First-principles data

formula  symmetry  system  functional  remark  result  experiment
HfZrSe$_{3}$Te  #156  neutral missing Hf atom (VHf), 24-atom host supercell, chemical potentials taken from the elemental phases  revTPSS  doubtful: it includes the strain energy of another functional's geometry  ΔE$_{f}$ 4.63 eV  -
InSbSeTe$_{2}$  #160  Mg-for-Sb substitution (MgSb), 14.3% Mg doping  rev-vdW-DF2  -  unit cell dimension a 4.191 angstrom; unit-cell edge length c 29.21 angstrom; average distance from the dopant site to its 6 nearest neighbors 2.896 angstrom; relative change in volume per atom -1.735 %  -
AlSb2BiTe5  P3m1  neutral Te vacancy (site 3 of 5), 36-atom cell  rev-vdW-DF2  -  electronic DOS in a window of about ±0.4 eV centered on the Fermi energy 0.421 states/eV per atom  -
ZrVWC$_{2}$  #160  (11$\bar{2}$0) surface, 6.2 Å thin film  DFT-PBEsol  -  vacuum work function 3.62 eV  -
Co  #225  neutral interstitial N ($\mathrm{N_{i}}$), 27-atom host supercell, chemical potentials taken from the elemental phases  DFT-PBE  doubtful: it includes the strain energy of another functional's geometry  ΔE$_{f}$ 0.66 eV  -
B-Nb2O5  C2/c  N substituting for O (next to 3 Nb), 1 in 20  DFT-PBEsol  -  total spin magnetic moment of the cell 1 Bohr magnetons; highest spin magnetic moment among all atomic sites 0.555 Bohr magnetons  -
MnFeCo$_{3}$Ni$_{3}$  #99  -  MACE-MPA-0 (machine-learned potential)  -  Hill shear modulus 83.86 GPa; Young's modulus E in the Hill approximation 215.5 GPa; elastic constant C$_{11}$ 224.7 GPa; elastic constant C$_{12}$ 126.0 GPa; elastic constant C$_{13}$ 139.3 GPa; elastic constant C$_{33}$ 249.1 GPa  -
Zn2SSe  R3m  (11-20) surface, 3.9 Å film  DFT-PBEsol  -  electron affinity 3.30 eV  -
Na3Bi  Fm-3m  (110) surface, 16.1 Å film  r2SCAN+rVV10  doubtful: the gap is so narrow that the bands may be crossed or inverted  calculated direct band gap 0.142 eV  Na3Bi (P63/mmc): band gap = 0.36 eV (film, 1 layer, 5 K, scanning tunnelling spectroscopy)
GaAlSb$_{2}$  #160  (11$\bar{2}$0) surface, 6.6 Å thin film  PBE+D3(BJ)  -  electron affinity 4.66 eV  -
Ti2NiSn  Ama2  (100) surface, 4.6 Å film  DFT-PBE  -  average nearest-neighbor distance ⟨d$_{NN}$⟩ 2.505 angstrom; film thickness t from the outermost nuclear positions 3.032 angstrom; smallest interatomic separation 2.344 angstrom  -
TaMoS$_{2}$Se$_{2}$  #187  neutral S-on-Se antisite defect (SSe), calculated in a cell of 24 atoms  PBE+D3(BJ)  -  mean radial displacement of the defect's first coordination shell (positive outward) -0.024 angstrom; largest displacement of a host atom 0.024 angstrom  -
Ga$_{2}$SeS  -  As-for-Se substitution (AsSe) in a sheet, 1/8 substitution  DFT-PBE  -  unit cell dimension a 3.753 angstrom; cell length b 6.493 angstrom; thickness excluding van der Waals radii 4.910 angstrom; average distance from the dopant site to its 3 nearest neighbors 2.437 angstrom; per-atom area change ΔA/A$_{0}$ 1.137 %  -
WTiO4  Cmmm  -  vdW-DF-C09  -  enthalpy of formation -2.72 eV atom⁻¹  -
GaAl$_{5}$As$_{6}$  #156  In-for-Ga substitution (InGa), 1/4 substitution  B3LYP  -  calculated largest E$_{g}$ near the Fermi energy 2.378 eV; calculated E$_{gap}$ (HOMO-LUMO) 2.378 eV  -
HfWVC$_{3}$  #156  (11$\bar{2}$0) surface, 4.7 Å thin film  DFT-PBEsol  -  vacuum work function 4.21 eV  -